Calculated properties

HfMoZr$_{4}$N$_{6}$ (Pm, #6), +2.4% axial strain along [001] at fixed cross-section | HISS+SOC | calculated E$_{gap}$: 0.0 eV
CaRhO (P4$_{2}$/mmc, #131) | GGA-PBEsol (remark: without LO-TO splitting) | highest-frequency Γ mode without LO–TO splitting: 779 cm⁻¹
La$_{2}$Pt$_{2}$Ag (Cmmm, #65) | MACE-MPA-0 (machine-learned potential) | bulk modulus B$_{0}$: 68 GPa
Ba$_{4}$AsTe$_{2}$Br (I4/mmm, #139), at the lattice parameters of Ba$_{4}$SbTe$_{2}$Br | PET-OMAD-S+D3(BJ) (machine-learned potential) | Voigt–Reuss–Hill shear modulus: 17.37 GPa | VRH Young's modulus: 43.08 GPa | elastic constant C$_{11}$: 73.57 GPa | elastic constant C$_{12}$: 5.06 GPa | elastic constant C$_{13}$: 6.76 GPa | elastic constant C$_{33}$: 64.39 GPa
Ag4In4Se5S3 (P1), -1% biaxial strain in the (001) plane | evGW0@PBEsol | calculated E$_{gap}$: 0.9 eV
Ag2ZnSiSeTe3 (Cm) | revPBE0 | calculated E$_{gap}$: 1.6 eV
C$_{32}$H$_{16}$B$_{2}$Co$_{2}$O$_{8}$ (P$\bar{1}$, #2) | DSH | calculated minimum direct band gap: 4.340 eV
AlB2-type YSi$_{2}$ | BLYP | density of states N(E) averaged over approximately E$_{F}$ ± 0.2 eV: 0.610 states/eV per atom | mean Fermi speed: 6.613 10⁵ m/s
Hf3Rh5 (Pbam) | vdW-DF-cx (remark: doubtful: it includes the strain energy of another functional's geometry) | E$_{form}$: -0.9 eV per atom
Zr$_{2}$C (P$\bar{3}$m1, #164) | PET-OMat-S (machine-learned potential) | bulk modulus B$_{0}$: 128 GPa
Nb$_{3}$Se (Pm$\bar{3}$n, #223), at the lattice parameters of Nb$_{3}$Te | r²SCAN | density of states N(E) averaged over approximately E$_{F}$ ± 0.2 eV: 0.555 states/eV per atom
BeHg2Zn2Se5 (R3m) | HSE | calculated E$_{gap}$: 0.9 eV
full-Heusler MnRu$_{2}$Sb | LDA | density of states N(E) averaged over approximately E$_{F}$ ± 0.2 eV: 0.662 states/eV per atom | mean Fermi speed: 2.718 10⁵ m/s | spin polarization around the Fermi energy: 96.31 % | largest local spin magnetic moment μ$_{spin}$: 3.292 Bohr magnetons; vs observed: ordered moment 4.4 μB (for Mn, neutron diffraction)
B2 AgLa | PET-MAD-S 1.6 (machine-learned potential) | Voigt–Reuss–Hill shear modulus: 8.32 GPa | VRH Young's modulus: 23.67 GPa | elastic constant C$_{11}$: 55.03 GPa | elastic constant C$_{12}$: 49.35 GPa | elastic constant C$_{44}$: 16.44 GPa | Poisson's ratio (Voigt–Reuss–Hill average): 0.423; vs observed: C11 60.3 GPa (270 K, elastic constant measurement), C12 43.2 GPa (270 K, elastic constant measurement), C44 20.9 GPa (270 K, elastic constant measurement)
CrCo$_{2}$Ge Heusler alloy | r2SCAN-L | density of states N(E) averaged over approximately E$_{F}$ ± 0.2 eV: 0.510 states/eV per atom | mean Fermi speed: 2.558 10⁵ m/s | spin polarization around the Fermi energy: 98.54 % | largest local spin magnetic moment μ$_{spin}$: 2.224 Bohr magnetons
ZrPt$_{6}$Al (P4/mmm, #123) | HSE (remark: without LO-TO splitting) | highest-frequency Γ mode without LO–TO splitting: 245 cm⁻¹
KYIn$_{2}$Cl$_{6}$ (R3, #146), +1.5% shear, axes [1$\bar{1}$00] and [0001] | r²SCAN | energy difference ΔE with respect to the unstrained lattice: 0.148 meV per atom | σ$_{shear}$: 0.091 GPa
WAu$_{5}$ (P$\bar{6}$2m, #189) | PET-OMat-S (machine-learned potential) | lowest Γ-point phonon frequency excluding acoustic modes (imaginary reported as negative): 45.92 cm⁻¹
BeZnSeTe (Pmm2, #25), -3% (010) biaxial strain | r²SCAN | lowest Γ-point phonon frequency excluding acoustic modes (imaginary reported as negative): 84.40 cm⁻¹ | mean electronic dielectric constant ε$_{∞}$: 6.824 | orientationally averaged refractive index in the long-wavelength limit: 2.612
Sc$_{3}$SiN$_{2}$ (P6$_{3}$/mmc, #194), at p = 6 GPa | r²SCAN | volume per atom: 13 Å^3/atom
VMnCoNi (Pmmm, #47) | GGA-PBEsol (remark: doubtful) | E$_{form}$: -0.2 eV per atom
MgV$_{2}$Se$_{4}$ (Fd$\bar{3}$m, #227) | r²SCAN | E$_{form}$: -1.1 eV per atom
La$_{3}$YBiSb$_{3}$ (Amm2, #38) | r²SCAN | unit-cell parameter a: 4.598 angstrom | length of lattice vector b: 13.00 angstrom | lattice constant c: 9.189 angstrom | crystal density: 6.529 g/cm^3 | average nearest-neighbour interatomic distance: 3.214 angstrom
Sr$_{2}$CuGaO$_{3}$S (P4/nmm, #129) | SevenNet-l3i5 (machine-learned potential) | volume per atom: 15 Å^3/atom